InAlSbAs (No. 31) / r2SCAN / average volume per atom: 28.5 Å³/atom
HfZr2S4Se2 (No. 8) / PBE+D3(BJ) / average volume per atom: 22.7 Å³/atom
B4AsPSb2 (No. 111) / MACE-MPA-0 (machine-learned potential) / average volume per atom: 15.5 Å³/atom
wurtzite CuCl (P63mc) / GFN1-xTB (tight binding) / average volume per atom: 20.9 Å³/atom; vs expt.: volume 21.25 Å³/atom (diffraction)
TiSiO4 (P2) / MACE-MPA-0 (machine-learned potential) / average volume per atom: 16.1 Å³/atom
GeSi2N4 (No. 160) / PET-OMAD-S (machine-learned potential) / average volume per atom: 8.8 Å³/atom
ScNbSe2Te2 (Pmn21) / optB88-vdW / average volume per atom: 28.0 Å³/atom
Sr2HfTiO6 (No. 87) / PBEsol / average volume per atom: 12.6 Å³/atom
β-silicon nitride / PBE / average volume per atom: 10.6 Å³/atom; vs expt.: volume 10.40 Å³/atom (295 K, diffraction)
Be6Te5Se (No. 8) / GFN1-xTB (tight binding) / average volume per atom: 20.7 Å³/atom
CuAgCl2 (No. 115) / revPBE / average volume per atom: 24.4 Å³/atom
LaCuSbO (No. 129) / PBE / average volume per atom: 20.9 Å³/atom
Na2Au2PbGe (No. 8) / PBE / average volume per atom: 23.7 Å³/atom
cubic sodium tantalate / MACE-MPA-0 (machine-learned potential) / average volume per atom: 12.6 Å³/atom; vs expt.: volume 12.15 Å³/atom (diffraction)
In3Ga2As5 (Cm) / MACE-MPA-0 (machine-learned potential) / average volume per atom: 27.4 Å³/atom
Sc2AlInN4 (No. 47) / LDA / average volume per atom: 10.6 Å³/atom
argutite (germanium dioxide) / PBEsol / average volume per atom: 9.5 Å³/atom; vs expt.: volume 9.26 Å³/atom (diffraction)
Sc4AlN5 (No. 139) / SevenNet-0 (machine-learned potential) / average volume per atom: 10.9 Å³/atom
AgAuIn2N2I2 (No. 5) / PBE / average volume per atom: 25.2 Å³/atom
Mg3ICl5 (P31m) / rev-vdW-DF2 / average volume per atom: 24.9 Å³/atom
CoNbO4 (No. 12) / PET-MAD-S 1.6 (machine-learned potential) / average volume per atom: 11.7 Å³/atom; vs expt.: volume 11.76 Å³/atom (diffraction)
HfZr2CN2 (No. 44) / PBEsol / average volume per atom: 12.0 Å³/atom
In3GaP4 (No. 38) / r2SCAN / average volume per atom: 24.3 Å³/atom
Ni2AuAg (No. 12) / EAM (force field) / average volume per atom: 14.4 Å³/atom